Simulation summary

Task: estimate the HSE06 result for CsPrMo2O8 (Pccm) (remark: 4f levels left out).
Answer: calculated energy gap 5.29 eV

Q: What does r2SCANh give for NaYS2 (R-3m)?
A: The calculated energy gap is 3.31 eV.
As measured, NaYS2 (R-3m) has a band gap of 4.01 eV (doped, band edge in photoluminescence excitation).

Q: What does r2SCAN+U give for CaFe2O4-type LiFeTiO4 (Pnma, No. 62)?
A: The calculated energy gap is 2.16 eV.

Q: What does r2SCAN give for AuP2 (C2/c, No. 15)?
A: The calculated energy gap is 0.00 eV.

Q: What does r2SCAN give for UCuPN (P4/nmm, No. 129)?
A: The calculated energy gap is 0.00 eV.

Task: estimate the DD-r2SCANH with spin-orbit coupling result for Cs2AgGaBr6 (P4/mmm, No. 123).
Answer: calculated energy gap 1.55 eV

Q: What does r2SCAN give for YFe4Zn8 (I4/mmm)?
A: The calculated energy gap is 0.00 eV.

Task: estimate the HSE06 result for CsHf2Se6 (Immm, No. 71).
Answer: calculated energy gap 0.00 eV

Task: estimate the HSE06 result for Ca3HfTe2Br6 (R-3m, No. 166).
Answer: calculated energy gap 0.71 eV

Q: What does GW (G0W0@r2SCAN) give for brucite Mg(OH)2?
A: The calculated energy gap is 8.40 eV.

Task: estimate the HSE06 result for YAgTe2 (Fd-3m, No. 227).
Answer: calculated energy gap 1.67 eV

Q: What does r2SCAN give for hexagonal K2SiF6?
A: The calculated energy gap is 8.62 eV.
Experiment gives K2SiF6 (Fm-3m) an optical gap of 9.6 eV (powder, 7.3 K, exciton peak in synchrotron VUV luminescence excitation spectrum).

Q: What does GW (G0W0@HSE06) give for Sr2NH (R-3m, No. 166)?
A: The calculated energy gap is 3.21 eV.

Task: estimate the r2SCAN result for LuCoGaGe (Cmcm, No. 63).
Answer: calculated energy gap 0.00 eV

Q: What does HSE06 give for B3CN3 (R3m)?
A: The calculated energy gap is 5.23 eV.

Task: estimate the r2SCAN result for Cs2AgV2O7 (Imm2).
Answer: calculated energy gap 0.75 eV

Task: estimate the PBE result for YFeCo (P4/nmm, No. 129).
Answer: calculated energy gap 0.00 eV

Task: estimate the r2SCAN result for Cs5BiCrO3 (Cmcm, No. 63).
Answer: calculated energy gap 0.14 eV

Task: estimate the HSE06 result for TlBa2NbO6 (Amm2, No. 38).
Answer: calculated energy gap 0.82 eV

Q: What does HSE06+D3 give for CaMgZnBi2 (P3m1, No. 156)?
A: The calculated energy gap is 0.39 eV.

Task: estimate the HSE06 result for chalcopyrite AgAlSe2 (I-42d, No. 122).
Answer: calculated energy gap 2.31 eV
In experiments on it, the band gap is 2.5 eV.

Task: estimate the HSE06 result for AgGaSiSe4 (I-4, No. 82).
Answer: calculated energy gap 2.64 eV
Experiment gives AgGaSiSe4 (orthorhombic) a band gap of 2.63 eV.

Task: estimate the HSE06 result for PbSnTe2 (R-3m, No. 166).
Answer: calculated energy gap 0.66 eV

Task: estimate the HSE06 result for CaMgSi (Pnma, No. 62).
Answer: calculated energy gap 0.29 eV
As measured, CaMgSi (Pnma) has a band gap of 0.26 eV (photoemission).

Task: estimate the HSE06 result for Ca3NbN3 (Cmcm).
Answer: calculated energy gap 1.20 eV

Q: What does HSE06 give for Li3BeCd2P3 (Cc)?
A: The calculated energy gap is 1.86 eV.

Task: estimate the HSE06 result for ordered BaHg0.5Cd0.5Te2 (I-42m, No. 121).
Answer: calculated energy gap 1.47 eV

Task: estimate the r2SCAN result for WOCl2 (I41/amd).
Answer: calculated energy gap 0.50 eV

Q: What does HSE06 give for Ca2Zr5O12 (P-1, No. 2)?
A: The calculated energy gap is 5.56 eV.

Q: What does HSE06 give for LiF·H2O (P2, No. 3)?
A: The calculated energy gap is 8.41 eV.

Q: What does DD-r2SCANH with spin-orbit coupling give for NaLiCu2S2 (Pmc21)?
A: The calculated energy gap is 2.59 eV.

Q: What does HSE06 give for Ba2AcNbO6 (R-3, No. 148)?
A: The calculated energy gap is 4.73 eV.